Calculated properties

[r2SCAN+SOC] V2Ru5Ir (Amm2): density of states within about 0.4 eV of the Fermi level = 1.089 states/eV per atom
[GLLB-SC] Mg1 Se2 Te1 Zn2 (010) surface (Cm), 8.3 Å film: calculated smallest direct gap = 3.752 eV
[r²SCAN] As1 La1 Pt1 (P63/mmc), germanium dopant on an arsenic site (GeAs), 1 in 12: substitution energy = 0.72 eV
[GGA-PBEsol] Sc4TeSe3 (Pmmm): density of states within about 0.4 eV of the Fermi level = 0.629 states/eV per atom
[GGA-PBEsol] Pb7 S2 Se2 Te3 (P-1): calculated widest gap near the Fermi level = 0.263 eV, calculated gap between filled and empty levels = 0.263 eV
[OFR2] Al1 Au3 Pd4 (I4/mmm), neutral antisite gold on the aluminum sublattice (AuAl), 32-atom cell: density of states within about 0.4 eV of the Fermi level = 0.550 states/eV per atom
[DFT-LDA] MgCdPt4Ga2 (Cmmm) (remark: doubtful: it includes the strain energy of another functional's geometry): energy of mixing from MgPt2Ga and CdPt2Ga in the I4/mmm structure = 3.925 meV/atom
[r2SCAN+D3(BJ)-ATM+SOC] C27 La2 Nb25 (R-3m), far pair (remark: doubtful: it includes the strain energy of another functional's geometry): interaction energy of the pair (negative for attraction) = -0.314 eV
[HSE] Hg1 S1 Te4 Zn4 (Cm), neutral zinc vacancy (VZn) (next to 4 Te), 30-atom cell: calculated widest gap near the Fermi level = 1.342 eV, calculated gap between filled and empty levels = 0.000 eV
[GGA-PBEsol] Bi2 La3 Se1 (10-10) surface (P-3m1), 3.9 Å film: density of states within about 0.2 eV of the Fermi level = 0.816 states/eV per atom
[GGA-PBEsol] Al1 As1 Ga1 N1 (Cm), lead dopant on a gallium site (PbGa) (next to 3 N), 1 in 9: lattice constant a = 13.56 Å, lattice constant b = 3.547 Å, lattice constant c = 8.609 Å, mean distance from the doped site to its 3 nearest neighbours = 2.514 Å, change in volume per atom = 2.696 %
[PBEsol0] Cu1 Mg2 O6 Te1 (P1), neutral oxygen vacancy (VO) (site 6 of 6), 30-atom cell: calculated gap between filled and empty levels = 2.813 eV, net spin moment of the cell = 3 μB, largest spin moment on one atom = 0.777 μB
[r²SCAN] Pt1 Sr3 (P312), potassium dopant on a strontium site (KSr), 1 in 18: lattice constant a = 7.439 Å, lattice constant c = 7.128 Å, mean distance from the doped site to its 2 nearest neighbours = 3.213 Å, change in volume per atom = 0.545 %
[HSE] kesterite-type Cu2ZnGeS4, tellurium dopant on a copper site (TeCu) (site 2 of 2), 1 in 8 (remark: doubtful): calculated widest gap near the Fermi level = 0.881 eV; vs experiment: undoped Cu2ZnGeS4 (I-4): band gap = 2.25 eV (single crystal, spectroscopic ellipsometry at room temperature)
[GGA-PBEsol] Ag3 Al4 Mg1 Sr2 (P-4m2), neutral aluminum vacancy (VAl) (site 3 of 3), 30-atom cell: mean outward shift of the defect site's first shell of neighbours = -0.112 Å, largest shift of a host atom = 0.588 Å
[r2SCAN+D3(BJ)-ATM] Al1 O6 Ta1 Zr1 (P42nm), neutral tantalum vacancy (VTa), 36-atom cell, from the pure elements (remark: doubtful: it includes the strain energy of another functional's geometry): formation energy = 17.84 eV
[r²SCAN] Fr1 Ga1 S1 Se1 (100) surface (P-1), 11.1 Å film: surface energy = 0.37 J/m²
[r²SCAN] Ag4 Bi1 Sn1 (F-43m), antimony dopant on a bismuth site (SbBi), 1 in 4: substitution energy = 0.18 eV
[vdW-DF-C09] monoclinic Ag2CO3, selenium dopant on a carbon site (SeC), 12.5% Se: calculated widest gap near the Fermi level = 0.618 eV, calculated gap between filled and empty levels = 0.618 eV; vs experiment: undoped Ag2CO3 (monoclinic, P21/m): band gap = 2.5 eV
[PET-OMat-S (machine-learned potential)] C2 Cr2 Mo1 Zr1 (P4mm): elastic constant C44 = 91.29 GPa, Poisson's ratio (Hill average) = 0.271, longitudinal speed of sound in a polycrystal = 7.280 km/s, transverse speed of sound in a polycrystal = 4.081 km/s, elastic Debye temperature = 592.2 K
[HISS] As1 Cd1 P1 Si1 (010) surface (Cc), 12.2 Å film: calculated smallest direct gap = 1.949 eV
[HSE] Al3 Ca3 Ge2 Zn1 (P-62m) (remark: doubtful: it includes the strain energy of another functional's geometry): formation energy = -0.46 eV per atom
[HISS] Ag2 Sn1, (100)-oriented slab, about 7 Å thick: work function = 4.27 eV
[r2SCAN+SOC] Pb5CdSe3Te3 (P3m1), Sb substituting for Te (site 3 of 3), 1 in 12 (remark: doubtful: it includes the strain energy of another functional's geometry): substitution energy = 1.34 eV
[GGA-PBEsol] Ir4 Sn4 Sr3 (I-42m), neutral antisite tin on the strontium sublattice (SnSr), 33-atom cell: density of states within about 0.4 eV of the Fermi level = 0.493 states/eV per atom
[HSE] Fe2GaAl (Fm-3m), neutral Fe vacancy, 32-atom cell, from the pure elements (remark: doubtful: it includes the strain energy of another functional's geometry): formation energy = -4.36 eV
[mBEEF] In2 Pt3 (P63/mmc) (remark: doubtful): density of states within about 0.4 eV of the Fermi level = 0.213 states/eV per atom
[PET-OMat-S (machine-learned potential)] Na (Im-3m): volume = 36.9 Å³ per atom; vs experiment: volume = 37.71 Å³/atom (5 K, diffraction)
[r2SCAN+rVV10] CrRh2 (Cmcm): density of states within about 0.2 eV of the Fermi level = 0.859 states/eV per atom
[HSE] ordered Ge1.5Si5.5C (P1), neutral silicon vacancy (VSi) (site 6 of 11), 32-atom cell: density of states within about 0.4 eV of the Fermi level = 0.107 states/eV per atom
[optB88-vdW] Ag1 Au1 Sc1 (100) surface (P4/nmm), 3.5 Å film: density of states within about 0.2 eV of the Fermi level = 0.907 states/eV per atom
[r²SCAN] Al3 Ba1 Cu6 Eu2 (C2/m): bulk modulus = 58 GPa